Calculated properties

With r²SCAN, we obtain for SrWN3 (P1, triclinic) a cell volume per atom of 14.4 Å³ per atom. With r²SCAN, we obtain for BaAl2Te4 (P4/nbm, tetragonal) a cell volume per atom of 36.0 Å³ per atom. When it is measured, the volume is 34.77 Å³/atom (diffraction). With r²SCAN+rVV10, we obtain for Cd2Ga2Se5 (P2_1, monoclinic) a cell volume per atom of 25.7 Å³ per atom. Calculations on Ba(ClO3)2·H2O (C2/c, monoclinic) with r²SCAN yield a cell volume per atom of 13.7 Å³ per atom. When it is measured, the volume is 13.44 Å³/atom (diffraction).